Simulation summary

| Crystal | Symmetry | System | Method | Volume [Å³/atom] | experiment |
|---|---|---|---|---|---|
| Ga2Al2SiO8 | No. 8 | -0.75% biaxial strain in the (001) plane | r2SCAN | 9.9 | - |
| KNdTe2 (potassium neodymium telluride) | No. 166 | - | MACE-MPA-0 (machine-learned potential) | 38.5 | volume 36.97 Å³/atom (diffraction) |